Calculated properties

Formula	Symmetry	Case	experimental value	Method	Remark	Result
Sc4IrBi2	C2/c	-	-	HSE06	-	electronic density of states near the Fermi level (within about 0.4 eV) 0.533 states/eV per atom
MgCu2SnTe4	P-42m	neutral Sn vacancy, 32-atom cell	-	r2SCAN	-	electronic density of states near the Fermi level (within about 0.4 eV) 0.519 states/eV per atom
Sr3MgP	Pm-3m	arsenic-on-phosphorus substitution, site fraction 1/8	-	PBEsol	-	substitution energy 0.11 eV
Fr2TeS2	Cmc21	-	-	PBEsol	-	V/N 35.7 Å³ per atom
TaNi2Al3	P4/mmm	(110) surface, 8.1 Å film	-	PET-OMat-S (machine-learned potential)	-	surface energy per unit area 1.76 J/m^2
RhIn2(111) surface	Fm-3m	d_slab = 3.6 Å	-	LDA	-	calculated band gap 0.00 eV
Ta3NbC2N2	P-6m2	(11-20) surface, 7.4 Å film	-	HSE03	doubtful: it includes the strain energy of another functional's geometry	surface energy per unit area 2.92 J/m^2
Cs4AuBr3	Cmmm	neutral vacant gold site, 32 atoms per supercell	-	HSE06	-	calculated largest gap near E_F 3.081 eV; calculated ε(lowest unoccupied) − ε(highest occupied) 0.550 eV; net μ_spin per cell 1 Bohr magnetons; largest local spin magnetic moment μ_spin 0.022 Bohr magnetons
HfZr2	Cmcm	(001) surface, 10.1 Å film	-	r2SCAN	-	mean nearest-neighbour distance 3.021 Å; film thickness measured between the outermost atomic centers 7.510 Å; minimum distance between any two atoms 3.010 Å
ScZr4TiSi4	P4/m	gallium-on-silicon substitution, site fraction 1/16	-	PBEsol	-	electronic density of states near the Fermi level (within about 0.4 eV) 0.841 states/eV per atom
NaHgPbSb	F-43m	bismuth-on-lead substitution, Bi doping level: 6.25%	-	r2SCAN	-	calculated ε(lowest unoccupied) − ε(highest occupied) 0.000 eV
wurtzite CdO	P63mc	-	CdO (Fm-3m): volume = 12.94 Å³/atom (diffraction)	SevenNet-l3i5 (machine-learned potential)	-	V/N 17.1 Å³ per atom